C6H8BrNO (P21/c): theory against experiment

### Volume
| source | value | notes |
|---|---|---|
| measured | 10.88 Å³/atom | 295 K, diffraction |
| r2SCAN+rVV10 | 10.5 Å³/atom | calculated |